Simulation summary

trigonal tin dioxide (SnO₂) in P3̄m1, No. 164 by PBE+D3(BJ) → lowest optical phonon at the zone centre (negative if imaginary) 389.9 cm⁻¹, mean electronic relative permittivity 4.055 [lab value: SnO2 (P42/mnm): electronic permittivity = 4.05 (average over crystal directions)]
trigonal lanthanum lutetium oxide (LaLuO₃) in P3m1, No. 156 by MACE-MPA-0 (machine-learned potential) → elastic constant C11 169.4 GPa, elastic constant C12 150.2 GPa, elastic constant C13 74.90 GPa, elastic constant C33 147.3 GPa, elastic constant C44 49.56 GPa
tetragonal barium indium niobate (Ba₂InNbO₆) in P4/mmm, No. 123 by PBEsol → volume 14 Å³ per atom
rhombohedral Hf1 O6 Si1 Zn2 in R3, No. 146 by MACE-MPA-0 (machine-learned potential) → volume 10 Å³ per atom